KTiF2Cl2 (space group P4/mmm, #123) was studied in DFT (r2SCAN), where its magnetic moment equals 0.2 μB/atom.

Within DFT (r2SCAN), FeCo2Ga (space group Fm-3m) (+1.6% biaxial strain in the (001) plane) is found to have a magnetic moment of 1.3 μB/atom. When unstrained FeCo2Ga (Fm-3m) is measured, the saturation moment per atom is 1.26 μB.